Calculated properties

At the r2SCAN level, HfTa2AlC2 (P63/mmc) shows a shear modulus of 155 GPa and a Young's modulus of 375 GPa. According to r2SCAN, beta-strontium carbodiimide (R-3m) has a shear modulus of 13 GPa and a Young's modulus of 36 GPa. According to r2SCAN, TcTa17Li18O36 (P3m1) has a shear modulus of 113 GPa and a Young's modulus of 277 GPa. According to r2SCAN, Zn2Cd2TeSe3 (C2) has a shear modulus of 21 GPa and a Young's modulus of 55 GPa. According to r2SCAN, IrHf6N4 (Cmcm) has a shear modulus of 132 GPa and a Young's modulus of 333 GPa. According to PBEsol, Ga3Zr6Hf4Sb3 (P-62m) has a shear modulus of 63 GPa and a Young's modulus of 162 GPa. When TiB2 (P6/mmm) is measured, the shear modulus is 263 GPa and the Young's modulus is 548 GPa (polycrystal, 98.9% dense, micro-indentation at 3 N). At the PBEsol level, AlB2-type titanium diboride (P6/mmm) shows a shear modulus of 270 GPa and a Young's modulus of 606 GPa. At the r2SCAN level, Zn4Cu7Si (P-1) shows a shear modulus of 42 GPa and a Young's modulus of 116 GPa. According to r2SCAN, RuAlO4 (I4_1md) has a shear modulus of 111 GPa and a Young's modulus of 288 GPa. At the r²SCAN+U level, CaNi7Ge12O32 (Cm) shows a shear modulus of 67 GPa and a Young's modulus of 177 GPa. At the r2SCAN level, MgZnSnO4 (Imma) shows a shear modulus of 75 GPa and a Young's modulus of 195 GPa. According to r²SCAN+rVV10, bismuth manganese trioxide (C2/c) has a shear modulus of 58 GPa and a Young's modulus of 153 GPa. According to r2SCAN, Sc2SiAs (Cmcm) has a shear modulus of 62 GPa and a Young's modulus of 153 GPa. According to r²SCAN+rVV10, Nd10In3Te3 (P-62m) has a shear modulus of 32 GPa and a Young's modulus of 81 GPa. According to r2SCAN, Hg3Hf5 (P4/mmm) has a shear modulus of 45 GPa and a Young's modulus of 119 GPa. At the r2SCAN level, BiLaO3 (R3c) shows a shear modulus of 18 GPa and a Young's modulus of 48 GPa. According to PBEsol, Ru3ThSi2 (P6/mmm) has a shear modulus of 100 GPa and a Young's modulus of 259 GPa. At the r2SCAN level, Fe5(PO4)4 (P-1) shows a shear modulus of 42 GPa and a Young's modulus of 106 GPa. According to r2SCAN, V16OSe15 (Fmm2) has a shear modulus of 52 GPa and a Young's modulus of 131 GPa. According to r2SCAN, Cu2Nb3 (I4/mmm) has a shear modulus of 59 GPa and a Young's modulus of 158 GPa. At the r²SCAN+rVV10 level, ZrSm2S5 (Pnma) shows a shear modulus of 48 GPa and a Young's modulus of 123 GPa. At the r2SCAN level, NbGa4Mg3Ag8F28 (P1) shows a shear modulus of 25 GPa and a Young's modulus of 65 GPa. At the r²SCAN+rVV10 level, CaSnSe2 (R-3m) shows a shear modulus of 32 GPa and a Young's modulus of 79 GPa. Measurements on BiSb3Te6 (alloy, R-3m) find a shear modulus of 20 GPa (ultrasonic pulse-echo). Measurements on Bi0.5Sb1.5Te3 (alloy, R-3m) find a Young's modulus of 51 GPa (polycrystal, melt spun, plasma activated sintered, pulse-echo). According to r²SCAN+D4, BiSb3Te6 (R-3m) has a shear modulus of 18 GPa and a Young's modulus of 45 GPa.